With WC, we obtain for Li3Cu in Fm-3m an elastic stiffness c44 of 21.36 GPa and a Hill-averaged Poisson ratio of 0.368. With GGA-PBEsol, we obtain for D03 Fe3Ga in Fm-3m (at 4 GPa) a cell volume per atom of 11.3 Å^3/atom. In the lab, Fe3Ga (Pm-3m) at ambient pressure shows a volume of 12.67 Å³/atom (diffraction). Calculations on Ni3SnN in Pm-3m with MS0 yield a calculated band gap of 0.00 eV. With HSE06, we obtain for ordered SnTeS0.25Se0.75 in Cm a calculated band gap of 0.00 eV. Calculations on ZnNi2V2O8 in Cmce with LDA+U (remark: doubtful: it includes the strain energy of another functional's geometry) yield a formation energy referenced to the Cmce phases of Zn3V2O8 and Ni3V2O8 of 1.114 meV per atom. Calculations on Ti4PtLi in P4/mmm (-2.4% biaxial strain in the (110) plane) with r²SCAN yield a cell volume per atom of 16.2 Å^3/atom. With HSE06, we obtain for CaCuTeF in P4/nmm (-1.5% biaxial strain in the (001) plane) a calculated band gap of 2.69 eV. With LDA, we obtain for CaZnIn in I4/mmm a calculated band gap of 0.00 eV. With GGA-PBEsol, we obtain for Mg2InSc3Cu6 in Immm an incompressibility of 96 GPa. Calculations on Mn8C3N in C2/m with r²SCAN yield a crystallographic density Dx of 6.487 g/cm^3, a ⟨dNN⟩ of 1.957 Å, an a of 9.055 Å, a unit cell dimension b of 5.794 Å, a c-axis lattice parameter of 6.558 Å and a lattice angle β of the conventional cell of 133.3 degrees. Calculations on K2PdC2 in P-3m1 with LDA yield a calculated min. direct gap of 1.391 eV. Measurements on it find a smallest direct gap of 2.55 eV (powder, diffuse reflectance). With HSE06, we obtain for SrAg4P2 in R-3m a formation energy per atom of -0.32 eV per atom. Calculations on SrMoO4 in I41/amd with r²SCAN+rVV10 yield a cell volume per atom of 16.5 Å^3/atom. As measured, SrMoO4 (I41/a) has a volume of 14.64 Å³/atom (298 K, diffraction). With r²SCAN, we obtain for 10H-SiC in P3m1 (-1% uniaxial strain along [0001]) an εs of 9.9. Experiment gives unstrained SiC (phase not stated) a static permittivity of 9.66 (single crystal, 300 K). Calculations on Ba4As2HBr in R-3m with HSE06 yield a calculated min. direct gap of 1.952 eV. With PET-OMAD-S (machine-learned potential), we obtain for AlP in Cmc21 a cell volume per atom of 20.5 Å^3/atom. With GGA-PBEsol, we obtain for Zr3AlC2N2 in P3m1 an incompressibility of 189 GPa. With LDA, we obtain for MoAu in Cmme a formation energy per atom of 0.14 eV per atom. With OFR2, we obtain for ordered Hf0.5Ti0.5NbGe in I4mm a calculated band gap of 0.00 eV. With HSE06, we obtain for Ti3NiN in Cmcm (on the lattice of Zr3NiN) an electronic density of states near the Fermi level (within about 0.2 eV) of 0.556 states/eV per atom. With r²SCAN+SOC, we obtain for SnSe2 in P21 a cell volume per atom of 33.9 Å^3/atom. As measured, SnSe2 (P-3m1) has a volume of 25.73 Å³/atom (diffraction). Calculations on ordered AlP0.75As0.25 in I-42m with HSE06 yield a calculated min. direct gap of 2.227 eV. Calculations on ordered In0.2Ga0.4Al0.4N in R3m with optB88-vdW yield a calculated band gap of 1.16 eV. With r²SCAN, we obtain for Ag4Cd in Immm an electronic density of states near the Fermi level (within about 0.2 eV) of 0.266 states/eV per atom.